{"formula": "CaAuZn2Ge", "sg": "I4mm", "xc": "HSE12s", "theoretical band gap [eV]": 0.00}
{"formula": "Ta3MoGa2C2", "sg": "P3m1", "xc": "rev-vdW-DF2", "theoretical band gap [eV]": 0.00}
{"formula": "KNaYScSe4", "sg": "P2/m", "xc": "HISS", "theoretical band gap [eV]": 2.88}
{"formula": "SrGa2Bi", "sg": "P4/mmm", "xc": "HSE06 hybrid DFT", "theoretical band gap [eV]": 0.00}
{"formula": "germania (GeO2)", "sg": "I-4m2", "xc": "DFT-LDA", "theoretical band gap [eV]": 3.79, "measured": "GeO2 (rutile, P42/mnm): optical gap = 5.35 eV (direct-allowed transition)"}
{"formula": "In4AlBi2Sb3", "sg": "P1", "xc": "HSE06 hybrid DFT", "theoretical band gap [eV]": 0.00}
{"formula": "H", "sg": "I4/mmm", "case": "at 2 GPa", "xc": "HISS", "theoretical band gap [eV]": 10.46, "measured": "H2 (solid, P63/mmc) at ambient pressure: optical gap = 11.1 eV (solid hydrogen, absorption edge, approximate)"}
{"formula": "YInGe2O7", "sg": "C2", "xc": "HISS", "theoretical band gap [eV]": 5.79}
{"formula": "Ti6O", "sg": "P-31m", "case": "under uniaxial strain of +2.4% in the [0001] direction", "xc": "DFT-LDA", "theoretical band gap [eV]": 0.00}
{"formula": "LAO (LaAlO3)", "sg": "P6_3/mmc", "xc": "AM05", "theoretical band gap [eV]": 3.48, "measured": "LaAlO3 (perovskite): band gap = 5.6 eV (d-state bandgap)"}
{"formula": "LaYO3", "sg": "P-3m1", "case": "+2% uniaxial strain along [0001], other dimensions held", "xc": "AM05", "theoretical band gap [eV]": 4.01}
{"formula": "krypton (Kr)", "sg": "Pm-3n", "case": "at p = 1.5 GPa", "xc": "ωB97X", "theoretical band gap [eV]": 12.78, "measured": "Kr (solid, Fm-3m) at ambient pressure: band gap = 11.7 eV (from Wannier series limit, n=2 and 3 lines, optical exciton series)"}
{"formula": "ScGa3Se2Te4", "sg": "R3m", "xc": "DFT-LDA", "theoretical band gap [eV]": 0.00}
{"formula": "A-type yttria", "sg": "P-3m1", "xc": "DD-RSH-CAM+SOC", "theoretical band gap [eV]": 7.12, "measured": "Y2O3 (Ia-3): band gap = 5.5 eV"}
{"formula": "Mo2TiSe6", "sg": "C2/m", "case": "constrained to the Zr2TiSe6 lattice", "xc": "HISS", "theoretical band gap [eV]": 0.00}
{"formula": "BaLa3Al8", "sg": "P3m1", "xc": "TM", "theoretical band gap [eV]": 0.00}
{"formula": "CdI2-type hafnium diselenide", "case": "uniaxial ε_[11-20] = -2.4%, ε⊥ = 0", "xc": "PBE0", "theoretical band gap [eV]": 1.66, "measured": "unstrained HfSe2 (P-3m1): band gap = 1.1 eV"}
{"formula": "SnSTe", "sg": "P63mc", "case": "+2% uniaxial strain along [1-100]", "xc": "HSE03+SOC", "theoretical band gap [eV]": 0.00}
{"formula": "Ti", "sg": "P6/mmm", "case": "+0.75% uniaxial strain along [0001]", "xc": "HSEsol", "theoretical band gap [eV]": 0.00, "measured": "unstrained Ti (P63/mmc): band gap = 0 eV (a metal, no gap)"}
{"formula": "magnesium acetylide (MgC2)", "sg": "P4_2/mnm", "case": "(001)-plane biaxial strain: +1%", "xc": "DFT (PBEsol)", "theoretical band gap [eV]": 2.34}
{"formula": "HfTaWMo", "sg": "Cmm2", "case": "constrained to the TiTaWMo lattice", "xc": "HSE06 hybrid DFT", "theoretical band gap [eV]": 0.00}
{"formula": "MnPtCoNi5", "sg": "P4/mmm", "xc": "HSE06 hybrid DFT", "theoretical band gap [eV]": 0.00}
{"formula": "ordered PbZnSe0.5S0.5Te", "sg": "Pm", "xc": "DD-RSH-CAM+SOC", "theoretical band gap [eV]": 1.44}
{"formula": "Ba3InO", "sg": "Pm-3m", "case": "(001)-plane biaxial strain: +1%", "xc": "BLYP", "theoretical band gap [eV]": 0.00}